Calculated properties

hexagonal Ru2Mo3N5 (space group P-6m2) was studied in r²SCAN, where its volume equals 10.3 Å³/atom.

Within HSE, monoclinic Hf2ZrS6 (space group Cm) (ε_[100] = +1%, uniaxial) is found to have a volume of 22.9 Å³/atom.

rhombohedral Co4AsP3SeS3 (space group R3) was studied in HSE, where its volume equals 13.7 Å³/atom.

Within r2SCAN+D3(BJ), orthorhombic silicon mononitride (space group Pnnm) is found to have a volume of 12.4 Å³/atom.

Experiment gives Cr3Pt (Pm-3n) at ambient pressure a volume of 13.08 Å³/atom (diffraction). A15 Cr3Pt (under an applied pressure of 6 GPa) was studied in MS-B86bl, where its volume equals 12.0 Å³/atom.

Measurements on HfNi2 (Fd-3m) find a volume of 13.72 Å³/atom (diffraction). C15 HfNi2 (space group Fd-3m) was studied in mBEEF, where its volume equals 13.2 Å³/atom.

Within r²SCAN, rhombohedral CsLi2BiBr6 (space group R-3) (-1% biaxial strain parallel to (10-10)) is found to have a volume of 36.8 Å³/atom.

Sr2MgNSb (space group P4/mmm) was studied in GGA-PBEsol, where its volume equals 23.6 Å³/atom.

tetragonal Ag2TlPO4 (space group I-42m) was studied in AM05, where its volume equals 14.7 Å³/atom.

A15 Nb3Te was studied in LDA, where its volume equals 17.5 Å³/atom.

Sr2BiSbO6 (space group R-3) was studied in CHGNet 0.3.0 (machine-learned potential), where its volume equals 15.2 Å³/atom.

Measurements on unstrained AgInSe2 (I-42d) find a volume of 27.27 Å³/atom (diffraction). Within HSE, chalcopyrite silver indium selenide (+1.5% biaxial strain parallel to (110)) is found to have a volume of 28.7 Å³/atom.

Within HSE, rhombohedral NaFeO3 (space group R-3) is found to have a volume of 11.0 Å³/atom.

Within PET-MAD-S 1.6 (machine-learned potential), Na2ClBr (space group P4/mmm) is found to have a volume of 24.2 Å³/atom.

Within GGA-PBEsol, orthorhombic Al3GaSi2O10 (space group Pnn2) is found to have a volume of 11.0 Å³/atom.

tetragonal ScMn2Si2 (space group I4/mmm) was studied in MACE-MPA-0 (machine-learned potential), where its volume equals 14.6 Å³/atom.

rhombohedral BaSb2O4 (space group R-3m) was studied in r2SCAN+D3(BJ), where its volume equals 19.3 Å³/atom.

AgPd (space group I41/amd) was studied in LAK, where its volume equals 17.7 Å³/atom.

tetragonal La2NiP2 (space group I4/mmm) (+3% biaxial strain parallel to (100)) was studied in GGA-PBEsol, where its volume equals 24.7 Å³/atom.

As measured, unstrained CdSe (P63mc) has a volume of 28.05 Å³/atom (diffraction). zinc-blende cadmium selenide (space group F-43m) (ε_[110] = +2%, uniaxial) was studied in MACE-MPA-0+D3(BJ) (machine-learned potential), where its volume equals 29.0 Å³/atom.

Within r²SCAN, TiNiAl2 (space group P4/mmm) is found to have a volume of 14.0 Å³/atom.

Within r²SCAN, orthorhombic TiCoIrAl (space group Pmmm) is found to have a volume of 13.5 Å³/atom.

trigonal NaLi2YSb2 (space group P-3m1) was studied in vdW-DF-C09, where its volume equals 22.3 Å³/atom.

Within vdW-DF, rhombohedral Sc2In2AlN5 (space group R3m) (under an applied pressure of 2 GPa) is found to have a volume of 11.9 Å³/atom.

Within r2SCAN+rVV10+SOC, Pt3TeS3Se2 (space group P3m1) is found to have a volume of 20.3 Å³/atom.

orthorhombic Mg6La4CdAg (space group Fmm2) was studied in GGA-PBEsol, where its volume equals 26.2 Å³/atom.

Within GGA-PBEsol, trigonal RbNaAg2Se2 (space group P-3m1) is found to have a volume of 24.9 Å³/atom.

Within r²SCAN, Ca4Cu2SbAsBi2 (space group Cm) is found to have a volume of 26.8 Å³/atom.

Within r²SCAN, monoclinic CsTlHgS2 (space group P2/c) is found to have a volume of 36.0 Å³/atom.

Within MACE-MPA-0 (machine-learned potential), MoCo2 (space group Cmcm) (at 10 GPa) is found to have a volume of 11.6 Å³/atom.

Sr2SiO4 (space group P21/m) was studied in rigid-ion Morse (force field), where its volume equals 15.7 Å³/atom.

In the lab, unstrained SnS (Pnma) shows a volume of 24.31 Å³/atom (diffraction). Within SCAN+rVV10, α-tin monosulfide (-1.5% biaxial strain parallel to (001)) is found to have a volume of 24.6 Å³/atom.